DFT results

compound & space group & system & method & remark & maximum local spin moment [Bohr magnetons] & expt. \\
\hline
low-temperature 4H-SrMnO$_3$ & - & - & AM05 & not the ground state & 2.346 & ordered moment = 2.27 μB (for Mn, at a low temperature, by neutron diffraction, on a powder) \\
Li2CoGeO4 & P2/m & +2% uniaxial strain along [010] & SCAN & - & 2.643 & - \\